DFT results

We ran PET-OMat-S (machine-learned potential) on Mo2AlRh (Pmm2) and found that its softest optical mode frequency at q = 0 (negative if unstable) is -56.61 cm⁻¹.
We ran LDA on LaNi2PO (Cmcm) and found that its mean atomic volume is 13.1 Å³/atom.
When Ta4Zr2C3 (#156) is calculated with PBEsol, the electronic density of states near the Fermi level (within about 0.2 eV) is 0.720 states/eV per atom.
We ran HSE06 on Ca3LaFe4C4 (#107) (under biaxial strain of -1.5% in the (100) plane) (remark: without LO-TO splitting) and found that its top zone-centre optical mode is 721 cm⁻¹.
We ran rev-vdW-DF2 on LaPdPb2Si (#107) and found that its mean atomic volume is 25.5 Å³/atom.
When ZnCd2Se3 (#156) is calculated with HSE06, the softest optical mode frequency at q = 0 (negative if unstable) is 24.29 cm⁻¹.
When cuprous chromite (#63) (external pressure of 1.5 GPa) is calculated with PBEsol, the highest Gamma-point phonon wavenumber of the calculated cell is 726.1 cm⁻¹ and the largest local spin magnetic moment μ_spin is 2.374 μ_B. As measured, CuCrO2 (R-3m) at ambient pressure has an ordered moment of 2.8 μB (single crystal, for Cr, 5 K, neutron diffraction).
When AlN (F-43m) is calculated with rSCAN, the calculated band gap E_g is 3.97 eV. In experiments on AlN (F-43m), the band gap is 5.34 eV (zincblende).
When Ag4Zn2SnGeS8 (#1) is calculated with HSE06, the average distance between Ge and its 4 nearest neighbours is 2.236 Å.
We ran PET-MAD-S 1.6 (machine-learned potential) on AlIn3S2Se4 (Cm) and found that its mean atomic volume is 32.0 Å³/atom.
We ran Stillinger-Weber (force field) on ordered ZnS0.5Se0.5 (#115) (remark: without LO-TO splitting) and found that its top zone-centre optical mode is 452 cm⁻¹.
When C49 hafnium disilicide (#63) (under biaxial strain of +0.5% in the (010) plane) is calculated with r2SCAN, the mean atomic volume is 16.3 Å³/atom. Measurements on unstrained HfSi2 (Cmcm) find a volume of 16.23 Å³/atom (diffraction).
We ran r2SCAN on TiPdNiGa (F-43m) and found that its electronic density of states near the Fermi level (within about 0.2 eV) is 0.788 states/eV per atom, its mean carrier speed at the Fermi energy is 3.020 10⁵ m/s, its direction-averaged Drude plasma frequency is 3.938 eV and its orientation-averaged ρλ product is 10.44 10⁻¹⁶ Ω m².
When SrNiSn3 (#42) is calculated with HSEsol, the electronic density of states near the Fermi level (within about 0.4 eV) is 0.287 states/eV per atom.
When Ta2NbGa2 (#127) is calculated with PBEsol, the softest optical mode frequency at q = 0 (negative if unstable) is 76.64 cm⁻¹.
When Pb4ZnCuO6 (C2/m) is calculated with SevenNet-l3i5 (machine-learned potential) (remark: doubtful: it relaxed to a cell whose proportions differ from the given one's by over 8%; without LO-TO splitting), the top zone-centre optical mode is 644 cm⁻¹.
We ran r2SCAN on CoMn2Ni (#123) (same cell size and shape as CoPt2Ni) and found that its electronic density of states near the Fermi level (within about 0.2 eV) is 0.445 states/eV per atom, its mean carrier speed at the Fermi energy is 4.682 10⁵ m/s, its spin polarization around the Fermi energy is -34.52 % and its largest local spin magnetic moment μ_spin is 3.865 μ_B.
We ran PBEsol on LaLuNb2O8 (#8) (under biaxial strain of -2% in the (001) plane) and found that its static dielectric constant κ is 36.5.
We ran HSE12s on GeSiC (#156) (external pressure of 3 GPa) and found that its electronic density of states near the Fermi level (within about 0.2 eV) is 0.147 states/eV per atom.
We ran HSE06 on HfWGeSi3 (#99) and found that its ΔH_f is -0.25 eV atom⁻¹.
We ran WC on TiRu3 (#221) (same cell size and shape as TiCo3) and found that its electronic density of states near the Fermi level (within about 0.2 eV) is 0.786 states/eV per atom and its mean carrier speed at the Fermi energy is 6.060 10⁵ m/s.
We ran r2SCAN on TiAl3 (Pm-3m) (at 12 GPa) and found that its softest optical mode frequency at q = 0 (negative if unstable) is 308.3 cm⁻¹.
When WIrTiAl (#216) is calculated with MACE-MPA-0 (machine-learned potential), the mean atomic volume is 15.1 Å³/atom.
We ran r2SCAN on ScBi2SbS6 (#1) (remark: without LO-TO splitting) and found that its top zone-centre optical mode is 356 cm⁻¹.